C7F5N in Pc, #7 was studied in rVV10, where its volume equals 13 Å³ per atom. Experiment gives C7F5N (Cmce) a volume of 12.91 Å³/atom (180 K, diffraction).

AuGeSb in F-43m, #216 (+1% uniaxial strain parallel to [110]) was studied in r2SCAN-L, where its volume equals 24 Å³ per atom.

BaLaZnNbO6 in P1 (-1% uniaxial strain along [001]) was studied in GGA-PBEsol, where its volume equals 13 Å³ per atom.

Within GGA-PBEsol, silver aluminum ditelluride (AgAlTe2) in Amm2, #38 (remark: doubtful: it relaxed to a cell whose proportions differ from the given one's by over 8%) is found to have a volume of 30 Å³ per atom. In experiments on AgAlTe2 (I-42d), the volume is 29.31 Å³/atom (diffraction).

Within PET-OMat-S (machine-learned potential), enargite-type copper selenophosphate (-2% equibiaxial strain in (001)) is found to have a volume of 20 Å³ per atom. In the lab, unstrained Cu3PSe4 (Pmn21) shows a volume of 20.39 Å³/atom (diffraction).

Ba2UCdO6 in Fm-3m, #225 was studied in GGA-PBEsol, where its volume equals 16 Å³ per atom.

MoFeGa in I4mm, #107 was studied in r²SCAN (remark: doubtful), where its volume equals 13 Å³ per atom.

Within GGA-PBEsol, Ti4CoCu in P4/mmm, #123 (+0.5% equibiaxial strain in (110)) is found to have a volume of 14 Å³ per atom.

PdGa in Pm-3m was studied in MS1, where its volume equals 14 Å³ per atom. In the lab, PdGa (P213) shows a volume of 14.68 Å³/atom (295 K, diffraction).

Within r²SCAN, Zn2Sb2O7 in C2/m, #12 is found to have a volume of 14 Å³ per atom.

Ir3Co4Rh in P4mm, #99 (at 4.5 GPa) was studied in r²SCAN, where its volume equals 12 Å³ per atom.

Ga3Se2S in P3m1, #156 (at 3 GPa) was studied in rev-vdW-DF2, where its volume equals 22 Å³ per atom.

Within SevenNet-0 (machine-learned potential), CaGdPTe in R3m, #160 is found to have a volume of 28 Å³ per atom.

Within HSE, YTeF in P63/mmc, #194 (+2.4% uniaxial strain parallel to [11-20]) is found to have a volume of 25 Å³ per atom.

Within HSE, HfFe6Ge4Si2 in P6/mmm, #191 (remark: doubtful: this method may have relaxed the cell to another structure than the given one) is found to have a volume of 14 Å³ per atom.

Within r²SCAN, Mg6SeS2Te3 in P31m, #157 (+1% equibiaxial strain in (0001)) is found to have a volume of 29 Å³ per atom.